Simulation summary

According to GGA-PBEsol, rutile vanadium(IV) oxide (space group P4$_{2}$/mnm) has a volume per atom of 9.6 A^3/atom. Experiment gives it a volume of 9.77 Å³/atom (diffraction).
At the MS-B86bl level, intermetallic TiRh$_{4}$Zn$_{2}$Al (space group P4/mmm) (remark: doubtful: it includes the strain energy of another functional's geometry) shows a ΔH$_{f}$ of -0.84 eV atom⁻¹.
At the PET-MAD-S 1.6 (machine-learned potential) level, zincblende aluminium nitride shows an isotropic shear modulus μ (Hill approximation) of 132.3 GPa, an isotropic Young's modulus in the Voigt–Reuss–Hill (VRH) scheme of 322.6 GPa, a C11 of 292.0 GPa, a C12 of 141.5 GPa, a C44 of 192.9 GPa and a Poisson's ratio (Voigt–Reuss–Hill average) of 0.220. As measured, AlN (P63mc) has a shear modulus of 131 GPa (ceramic, average over several tests, plate impact tests) and a Poisson's ratio of 0.234 (ceramic, sample density 3.254 g/cm3). As measured, AlN (hexagonal, P63mc) has a Young's modulus of 350 GPa (ceramic).
At the vdW-DF3-opt1 level, molybdenum (Mo) (space group P6/mmm) shows a volume per atom of 15.8 A^3/atom. As measured, Mo (Im-3m) has a volume of 15.58 Å³/atom (diffraction).
According to r²SCAN, Cs$_{2}$BaSrSb$_{2}$ (cesium barium strontium antimonide) (space group Pccm) (superlattice with a 1 + 1 repeat) has a volume per atom of 50.9 A^3/atom.
At the HSE level, tetragonal lanthanum fluoroselenide shows a density of 6.396 g/cc, an average nearest-neighbor distance of 2.758 Å, a lattice parameter a of 4.134 Å, a unit-cell parameter c of 7.195 Å and a mean Se–neighbor distance (13 nearest neighbors) of 3.303 Å. Experimentally, it has a = 4.14, c = 7.17 Å (powder XRD).
At the HSE level, intermetallic NbNi$_{2}$ (space group Fd$\bar{3}$m) shows a density of states within about 0.4 eV of the Fermi energy of 1.124 states/eV per atom.
At the r²SCAN level, Re2 S2 Se1 Te1 (space group P$\bar{4}$m2) (superlattice with a 2 + 2 repeat) shows a volume per atom of 20.4 A^3/atom.
At the r²SCAN level, intermetallic Ti$_{4}$WRu$_{3}$ (space group P4/mmm) shows a volume per atom of 14.8 A^3/atom.
At the MS0 level, intermetallic FeNi$_{4}$ (space group I4/m) shows a magnetic moment per atom of 1.18 Bohr magnetons per atom. When Fe0.2Ni0.8 (alloy, Fm-3m) is measured, the saturation moment per atom is 1.06 μB (magnetization below 5 K).
According to OFR2, Sr4Ag4AsPBi2 (space group P3m1) (1 + 1 superlattice) has a ΔH$_{f}$ of -0.70 eV atom⁻¹.
According to GGA-PBEsol, NbCrB$_{3}$ (niobium chromium boride) (space group C2/m) (superlattice with a 2 + 2 repeat) has a density of 6.614 g/cc, an average nearest-neighbor distance of 1.948 Å, a lattice parameter a of 18.80 Å, a lattice constant b of 3.153 Å, a unit-cell parameter c of 6.009 Å and an angle β between the conventional lattice vectors a and c of 90.50 degrees.